Crystal  Symmetry  measured  Functional  Remark  Volume [A^3/atom]
MnCoPd₂Ni₆  C2, #5  -  DFT-PBEsol  -  11.5
ordered Al₁.₇₅Ga₀.₂₅NP  P1, #1  -  DFT-r2SCAN  -  14.8
Ti4NiAl7  Immm  -  EAM (force field)  -  16.6
In₂BiSe  C2/m, #12  -  DFT (LDA)  -  26.5
Cd2MgHg3Zn2S8  C2  -  DFT-r2SCAN  -  23.7
Ni₂AuAgSn₄  C2/m, #12  -  PET-OMat-S (machine-learned potential)  -  20.3
Hf₆MnVN₂  Amm2, #38  -  DFT-r2SCAN  -  16.6
Tl₂TeCl₂Br₄  C2/m, #12  -  r²SCAN+rVV10  -  30.8
Hf3ZrCo4Ni4In4  P-43m  -  DFT (LDA)  doubtful  14.3
Ag7AuAlGeSb  Cm  -  DFT-PBEsol  -  17.3
ordered LaCuAl₁.₅Ga₁.₅  C2, #5  -  SG4  -  18.8
Cs₂WBr₆  Fm3̄m, #225  volume = 34.34 Å³/atom (diffraction)  PET-OMAD-S (machine-learned potential)  -  32.6
Hg3PbTe4  Pm-3m  -  DFT-PBEsol  -  28.7
Zr2Pd2AlSb  I-42d  -  SevenNet-l3i5 (machine-learned potential)  -  21.0
Sn2PtSe6  C2/m  -  rev-vdW-DF2  -  24.3
La3Pt4Zn4  Immm  -  DFT-PBEsol  -  19.7